{"compound": "Ru2GaP", "space_group": "P2_1", "method": "r2SCAN", "V/N [Å3/atom]": 13.7}
{"compound": "Tl3InS4", "space_group": "I422", "method": "optB86b-vdW", "V/N [Å3/atom]": 25.7}
{"compound": "indium metal (In)", "space_group": "Im-3m", "method": "PBEsol", "V/N [Å3/atom]": 25.8, "measured": "In (I4/mmm): volume = 26.02 Å³/atom (diffraction)"}
{"compound": "Cu3Au-type VPt3", "method": "r2SCAN", "V/N [Å3/atom]": 14.8, "measured": "volume = 14.59 Å³/atom (diffraction)"}
{"compound": "PdNiSi2", "space_group": "P21/m", "method": "PBE", "V/N [Å3/atom]": 13.7}
{"compound": "Ni5CuAl6", "space_group": "Cmmm", "method": "SevenNet-l3i5 (machine-learned potential)", "V/N [Å3/atom]": 12.2}
{"compound": "lead(II) selenite (PbSeO3)", "space_group": "P2_1/m", "method": "PBEsol", "V/N [Å3/atom]": 15.6, "measured": "volume = 15.93 Å³/atom (diffraction)"}
{"compound": "delafossite PdCoO2", "space_group": "R-3m", "method": "SevenNet-0 (machine-learned potential)", "V/N [Å3/atom]": 11.9}
{"compound": "ordered SnSe0.375S0.625", "space_group": "Cm", "method": "rev-vdW-DF2", "V/N [Å3/atom]": 25.7}
{"compound": "ZrAgZnC2", "space_group": "I-4m2", "method": "PET-OMAD-S (machine-learned potential)", "V/N [Å3/atom]": 18.3}
{"compound": "BaTe2O6", "space_group": "Cmcm", "method": "MACE-MPA-0 (machine-learned potential)", "V/N [Å3/atom]": 15.7}
{"compound": "rock-salt stannous telluride", "method": "PBE", "V/N [Å3/atom]": 33.0, "measured": "volume = 31.45 Å³/atom (diffraction)"}
{"compound": "HfZrN", "space_group": "Pmn2_1", "method": "PET-OMAD-S (machine-learned potential)", "V/N [Å3/atom]": 15.4}
{"compound": "ordered In0.5Ga0.5N", "space_group": "Pmn2_1", "method": "r2SCAN", "V/N [Å3/atom]": 13.3}
{"compound": "RbSn4P3O12", "space_group": "F-43c", "method": "PBEsol", "V/N [Å3/atom]": 16.2}
{"compound": "Sc3InGa2N6", "space_group": "C2/m", "method": "MACE-MPA-0 (machine-learned potential)", "V/N [Å3/atom]": 11.3}
{"compound": "Zr2Au", "space_group": "I4/mmm", "method": "PET-MAD-S 1.6 (machine-learned potential)", "remark": "doubtful: it relaxed to a cell whose proportions differ from the given one's by over 8%", "V/N [Å3/atom]": 21.1, "measured": "volume = 20.52 Å³/atom (diffraction)"}
{"compound": "cubic spinel trigermanium tetranitride", "method": "PBE", "V/N [Å3/atom]": 10.3}
{"compound": "B2 MgLa", "space_group": "Pm-3m", "method": "MACE-MPA-0 (machine-learned potential)", "V/N [Å3/atom]": 31.2, "measured": "volume = 31.05 Å³/atom (diffraction)"}
{"compound": "CdAlGaS4", "space_group": "C2", "method": "SevenNet-0 (machine-learned potential)", "V/N [Å3/atom]": 23.5}
{"compound": "chalcopyrite CGSe", "space_group": "I-42d", "method": "PBEsol", "V/N [Å3/atom]": 21.7, "measured": "volume = 21.76 Å³/atom (293 K, diffraction)"}
{"compound": "lead zirconate titanate 50/50 (Pb2ZrTiO6)", "space_group": "Pmm2", "method": "PBE", "V/N [Å3/atom]": 14.3}
{"compound": "In3AlGaP5", "space_group": "Cm", "method": "GFN1-xTB (tight binding)", "V/N [Å3/atom]": 24.3}
{"compound": "YInGa4Al2N8", "space_group": "Cm", "method": "PBEsol", "V/N [Å3/atom]": 12.3}